First-principles data

CrTi4NbN6 (space group P-3m1, #164) by GGA-PBEsol -> atomic volume 9.3 Å3/atom
α-Li3N by PET-MAD-S 1.6 (machine-learned potential) -> atomic volume 10.9 Å3/atom; vs experiment: volume 11.36 Å³/atom (diffraction)
In5PAs2Sb2 (space group R3m), -1.5% biaxial strain in the (0001) plane by PET-OMat-S (machine-learned potential) -> strain-induced change in total energy 3.915 meV/atom, average in-plane normal stress (+ tensile, − compressive) -1.355 GPa
Li3TlTe3 (space group Pm-3m, #221), +0.5% equibiaxial strain in (111) by GGA-PBE -> density of states within about 0.2 eV of the Fermi energy 0.437 states/eV per atom, strain-induced change in total energy 0.140 meV/atom, average in-plane normal stress (+ tensile, − compressive) 0.127 GPa
CuCrO2 (space group C2/m, #12), uniaxially strained by +0.8% along [001] by GGA-PBEsol -> magnetic moment 0.00 μ_B/atom
InGaMgO4 (space group R3m, #160), -3% equibiaxial strain in (0001) by GGA-PBEsol -> strain along the (0001) plane normal 2.925 %
W3Ta5 (space group Cmm2, #35) by GGA-PBEsol -> atomic volume 16.8 Å3/atom
hcp Sc (space group P63/mmc, #194), +1.5% equibiaxial strain in (10-10) by MACE-MPA-0 (machine-learned potential) -> atomic volume 24.8 Å3/atom; vs experiment: unstrained Sc (P63/mmc): volume 25.00 Å³/atom (diffraction)
In2GaAlSe6 (space group R3, #146), uniaxially strained by -0.5% along [11-20] by GGA-PBE -> strain-induced change in total energy 0.128 meV/atom, σ (uniaxial, tension positive) -0.323 GPa
W2MoSi6 (space group C222), +1.2% biaxial strain in the (100) plane by r²SCAN (remark: without LO-TO splitting) -> ω_max(Γ) 408 cm^-1
TiTa (space group Cmmm, #65) by SCAN (remark: doubtful: it includes the strain energy of another functional's geometry) -> formation energy from the elements 0.06 eV/atom
Nb2O5 (space group Pmm2, #25), +4.5% equibiaxial strain in (001) by HSE06@PBE -> calculated band-gap energy 3.00 eV; vs experiment: unstrained Nb2O5 (orthorhombic T-phase, Pbam): band gap 3.42 eV (powder, UV-vis spectroscopy)
InSe, sheet, biaxial strain ε_∥ = +0.75% by GGA-PBEsol -> electron effective mass m* 0.17 m_0
AlBP2 (space group R3m, #160) by PBEsol+D3(BJ) -> atomic volume 15.5 Å3/atom
CdSnO2 (space group Cmc21, #36) by DFT-LDA (remark: doubtful: it relaxed to a cell whose proportions differ from the given one's by over 8%) -> atomic volume 14.2 Å3/atom
ZrWSi2 (space group Pmmm, #47) by optB88-vdW (remark: doubtful: it includes the strain energy of another functional's geometry) -> formation energy from the elements -0.05 eV/atom
Y2HfGeO7 (space group Cm, #8), uniaxially strained by +0.8% along [010] by GGA-PBE -> strain-induced change in total energy 0.189 meV/atom, σ (uniaxial, tension positive) 0.507 GPa
anatase TiO2, uniaxially strained by -1.2% along [001] by rev-vdW-DF2 -> strain-induced change in total energy 0.596 meV/atom, σ (uniaxial, tension positive) -1.423 GPa
C15 LuNi2, uniaxially strained by +1.6% along [001] by PW91 -> density of states within about 0.2 eV of the Fermi energy 0.678 states/eV per atom
HfZr2TiO8 (space group Pmm2) by DFT-LDA -> atomic volume 10.4 Å3/atom
alpha-MgSO4, uniaxially strained by -0.75% along [010] by SCAN -> reciprocal of the direction-averaged inverse hole effective mass 2.093 m_0
InGaO3 (space group Cm), +3% biaxial strain in the (100) plane by GGA-PBE -> strain-induced change in total energy 10.73 meV/atom, average in-plane normal stress (+ tensile, − compressive) 4.305 GPa
YInGa4Al2N8 (space group Pm, #6), uniaxially strained by +1.2% along [100] by GGA-PBEsol -> atomic volume 12.4 Å3/atom
BiTiO3 (space group R3m, #160) by GGA-PBE -> density of states within about 0.2 eV of the Fermi energy 0.590 states/eV per atom
delta3-MoN, (0001)-plane biaxial strain: -1.5%, cell clamped out of plane by GGA-PBE -> density of states within about 0.4 eV of the Fermi energy 0.410 states/eV per atom, strain-induced change in total energy 11.32 meV/atom, average in-plane normal stress (+ tensile, − compressive) -11.72 GPa
Ti8N5 (space group P-4m2, #115) by r²SCAN -> atomic volume 11.6 Å3/atom
TiGeO4 (space group P21/c, #14), uniaxially strained by -3% along [100] by GGA-PBEsol (remark: without LO-TO splitting) -> ω_max(Γ) 805 cm^-1
Ru, (10-10)-plane biaxial strain: +1.5%, cell clamped out of plane by DFT-LDA -> calculated band-gap energy 0.00 eV; vs experiment: unstrained Ru (P63/mmc): band gap 0 eV (a metal, no gap)
HfZrVNb2N5 (space group Imm2) by GGA-PBE -> density of states within about 0.2 eV of the Fermi energy 0.485 states/eV per atom, spin polarization near the Fermi level 1.12 %, largest local magnetic moment (spin contribution) 1.162 μB
K2SeBr6 (space group Fm-3m, #225), at a pressure of 2 GPa by DFT-LDA -> atomic volume 26.6 Å3/atom; vs experiment: K2SeBr6 (Fm-3m) at ambient pressure: volume 30.91 Å³/atom (diffraction)
PbMgSeTe (space group R3m) by PET-OMat-S (machine-learned potential) -> G_VRH 22.83 GPa, E_Hill 58.46 GPa, elastic stiffness coefficient c11 72.81 GPa, elastic stiffness coefficient c12 30.19 GPa, elastic stiffness coefficient c13 30.43 GPa, elastic stiffness coefficient c33 71.39 GPa
InScO3 (space group P3m1, #156) by SevenNet-0 (machine-learned potential) -> elastic stiffness coefficient c11 226.2 GPa, elastic stiffness coefficient c12 139.6 GPa, elastic stiffness coefficient c13 70.69 GPa, elastic stiffness coefficient c33 162.6 GPa, elastic stiffness coefficient c44 46.26 GPa